First-principles data

r²SCAN gives MoWC2 (space group P-6m2) (on the lattice of NbMoC2) a N(E) within ~0.2 eV of EF of 0.189 states/eV per atom, a Fermi-surface average of vF of 4.903 10⁵ m/s, a VRH shear modulus G of 242.2 GPa, a Young's modulus E in the Hill approximation of 574.8 GPa, a c11 of 575.4 GPa and a c12 of 160.4 GPa.
BEEF-vdW predicts that full-Heusler FeCo2Ga has a N(E) within ~0.2 eV of EF of 0.284 states/eV per atom, a Fermi-surface average of vF of 6.023 10⁵ m/s, a spin polarisation of the electronic states near the Fermi level of 49.47 %, a VRH shear modulus G of 86.49 GPa, a Young's modulus E in the Hill approximation of 224.1 GPa and a c11 of 245.3 GPa.
PET-OMat-S (machine-learned potential) predicts that Hf5Ni4Ge (space group P4/mmm) has a VRH shear modulus G of 19.41 GPa, a Young's modulus E in the Hill approximation of 55.55 GPa, a c11 of 170.4 GPa, a c12 of 115.2 GPa, a c13 of 116.8 GPa and a c33 of 174.4 GPa.
rev-vdW-DF2 gives trigonal HfSn4Se10 (space group #164) (-4.5% uniaxial strain along [1-100]) a cell volume per atom of 25.6 Å3/atom.
GGA-PBEsol predicts that tetragonal USn3 (space group #123) (+3% biaxial strain in the (110) plane) has an out-of-plane strain normal to (110) of -1.629 %.
r2SCAN+rVV10 gives trigonal Pb2Zn2SeTe3 (space group #156) (remark: doubtful: two programs disagree under rev-vdW-DF2) a lattice parameter c of 18.63 angstrom.
r²SCAN predicts that tetragonal Na3GaI4 (space group #139) (-1.5% uniaxial strain along [110]) has a cell volume per atom of 34.0 Å3/atom.
rev-vdW-DF2 gives Ge2O3H2 (space group R-3) an onset energy of strong light absorption (abs. coeff. 10/μm) of 4.864 eV, a reflectance at 589 nm of 8.452 %, an index of refraction n for 589 nm light of 1.820, an Im(ñ) at 589 nm of 0.000, an index of refraction n for 193 nm light of 1.953 and an Im(ñ) at 193 nm of 0.867.
HSE gives tetragonal MgCd2HgS4 (space group #121) a heat of formation of -0.81 eV/atom.
GGA-PBEsol gives CoPt2Pd5 (space group I4/mmm) (spins ferromagnetic) a magnetic moment per atom of 0.50 Bohr magnetons per atom.
MACE-MPA-0 (machine-learned potential) predicts that CuFe3PtNi (space group Pm) (remark: without LO-TO splitting) has a highest Γ-point phonon frequency of 242 cm^-1.
PET-MAD-S 1.6 (machine-learned potential) gives MgLi2GeSe4 (space group I-42m) a cell volume per atom of 24.1 Å3/atom.
HSE predicts that Co2WSi3 (space group P-4m2) has a computed minimum direct energy gap of 0.856 eV.
GGA-PBEsol predicts that NaLiCuF6 (space group P-31m) has a N(E) within ~0.4 eV of EF of 0.807 states/eV per atom, a spin polarisation of the electronic states near the Fermi level of -26.66 % and a largest local magnetic moment (spin contribution) of 1.052 Bohr magnetons.
rev-vdW-DF2 predicts that rhombohedral gallium monosulfide (space group #166) (-1% biaxial strain in the (10-10) plane) has a cell volume per atom of 21.5 Å3/atom. Experiment gives unstrained GaS (P63/mmc) a volume of 21.57 Å³/atom (diffraction).
GGA-PBEsol predicts that hexagonal BaPbCo2O6 (space group #187) (spins ferromagnetic) has a magnetic moment per atom of 0.20 Bohr magnetons per atom.
DFT-LDA gives tetragonal LuCoGe3 (space group #107) a N(E) within ~0.2 eV of EF of 0.281 states/eV per atom.
CHGNet 0.3.0+D3(BJ) (machine-learned potential) predicts that rhombohedral InGaSSe (space group #160) (-1.6% biaxial strain in the (0001) plane) has a cell volume per atom of 24.1 Å3/atom.
GGA-PBEsol predicts that Sc3Au4 (space group I4/mmm) has a heat of formation of -0.73 eV/atom.
GGA-PBEsol predicts that Sc2V3Fe (space group P63/mmc) has a min. optical phonon freq. at Γ (imag. as negative) of 26.90 cm^-1.
r²SCAN gives rhombohedral Al7Sb5As2 (space group #160) (+2% biaxial strain in the (0001) plane) a cell volume per atom of 28.4 Å3/atom.
SOGGA predicts that monoclinic Mn2TiS4 (space group #8) (+1.6% biaxial strain in the (001) plane) has a magnetic moment per atom of 1.27 Bohr magnetons per atom.
GGA-PBEsol gives tetragonal PtNi4 (space group #139) a min. optical phonon freq. at Γ (imag. as negative) of 101.3 cm^-1.
MACE-MPA-0 (machine-learned potential) predicts that tetragonal CrPt2Cd (space group #123) (+2.4% uniaxial strain along [110]) has an energy difference ΔE with respect to the unstrained lattice of 3.334 meV/atom and an axial stress under uniaxial loading (tensile positive) of 2.805 GPa.